HfRhSiP (P4/nmm) by PBEsol => density of states within about 0.2 eV of the Fermi level 0.403 states/eV per atom
tetragonal PdTh₂ (I4/mcm, #140), at the lattice parameters of Th₂Cu by PET-OMat-S (machine-learned potential) => lowest optical phonon at the zone centre (negative if imaginary) 52.25 cm⁻¹
Co2FeAl (Fm-3m), +1.5% uniaxial strain along [001], other dimensions held by PBE+rVV10L => mean Fermi velocity 6.366 10⁵ m/s, largest spin moment on one atom 2.760 μB; vs experiment: CoFe0.5Al0.5 (Pm-3m): ordered moment 2.68 μB (film, 10 nm, for Fe, 300 K, XMCD sum rules)
trigonal ordered In₀.₇₅Ga₀.₂₅Se₀.₇₅S₀.₂₅ (P3m1, #156), (0001) in-plane biaxial strain of +1.6%, no out-of-plane cell relaxation by PBE+D3(BJ) => calculated band gap 0.17 eV
orthorhombic NiAgAsO₄ (Cmcm, #63) by PBE+U => formation energy -1.27 eV per atom
HfSi4C5 (I-4) by PBEsol => static dielectric constant 13.8
monoclinic TiGeO₄ (P2₁/c, #14), at the lattice parameters of SnGeO₄ by LAK => hole mass (harmonic mean over directions) 1.889 m_e
ZnGeN2 (P21/c), +1% uniaxial strain along [100] by PBE => volume 12.4 Å³ per atom; vs experiment: unstrained ZnGeN2 (Pna21): volume 11.40 Å³/atom (diffraction)
monoclinic TlCu₂Se₂O₁₀ (C2/m, #12), (001) biaxial strain, ε = +1.5% by PBEsol => volume 15.1 Å³ per atom
ErHo2FeB7 (Cmcm) by PBE => lattice constant a 3.396 Å, lattice constant b 15.62 Å, lattice constant c 9.241 Å
tetragonal Al₂ScGaO₆ (I-42m, #121) by PBE (remark: doubtful: it includes the strain energy of another functional's geometry) => formation energy -2.52 eV per atom
orthorhombic CoTiGe₂ (Pmn2₁, #31) by PBEsol => density 7.509 g/cm³, mean distance to the nearest neighbour 2.439 Å, lattice constant a 3.877 Å, lattice constant b 5.711 Å, lattice constant c 5.035 Å, mean distance from the Co site to its 6 nearest neighbours 2.448 Å